Calculations on GaAlN₂ (space group P3m1, no. 156) with GW (G0W0 from PBE) yield a calculated smallest valence-to-conduction band gap at the same k-point of 4.122 eV. Calculations on C₂H₂N₄O₁₂ (space group P2₁/c, no. 14) (+1.2% biaxial strain in the (010) plane) with r2SCAN+D3(BJ) yield a calculated smallest valence-to-conduction band gap at the same k-point of 4.563 eV. With M06-SX, we obtain for ZrTi₃O₈ (space group P-42m, no. 111) a calculated smallest valence-to-conduction band gap at the same k-point of 4.784 eV. Calculations on WMoZrO₈ (space group Cm, no. 8) (+1.5% uniaxial strain along [010]) with evGW0@PBEsol yield a calculated smallest valence-to-conduction band gap at the same k-point of 5.000 eV. Calculations on Zr₂SnSrO₆ (space group R3, no. 146) with DD-r2SCANH yield a calculated smallest valence-to-conduction band gap at the same k-point of 4.973 eV. With TPSSh, we obtain for Bi₂Sb₄SeTe₈ (space group Cm, no. 8) (+3.6% biaxial strain in the (001) plane, other dimensions held) a calculated smallest valence-to-conduction band gap at the same k-point of 0.617 eV. Calculations on CuLiRbAs (space group P2₁/m, no. 11) (+3% biaxial strain in the (001) plane, other dimensions held) with evGW0@PBEsol yield a calculated smallest valence-to-conduction band gap at the same k-point of 1.469 eV. Calculations on changchengite (BiIrS) (-3.6% uniaxial strain along [001], other dimensions held) with DFT (r2SCAN) yield a calculated smallest valence-to-conduction band gap at the same k-point of 1.303 eV. Calculations on C₇H₈O₂Te (space group P-1, no. 2) (at 2 GPa) with HSE06+D3(BJ) yield a calculated smallest valence-to-conduction band gap at the same k-point of 2.550 eV and a harmonic average of the effective mass of holes over crystal directions of 1.540 mₑ. As measured, GaAlO3 (alloy, R-3c) has a band gap of 6.45 eV (film, XPS energy-loss onset). With hybrid DFT (HSE06), we obtain for GaAlO₃ (space group C2/c, no. 15) (-1.6% biaxial strain in the (001) plane) a calculated smallest valence-to-conduction band gap at the same k-point of 5.204 eV. With PBE0, we obtain for Al₂Ba₂O₅ (space group P4/mmm, no. 123) (at 10 GPa) a calculated smallest valence-to-conduction band gap at the same k-point of 3.367 eV. Calculations on Pb₂CaSrS₄ (space group Imma, no. 74) with r2SCAN0 yield a calculated smallest valence-to-conduction band gap at the same k-point of 3.733 eV.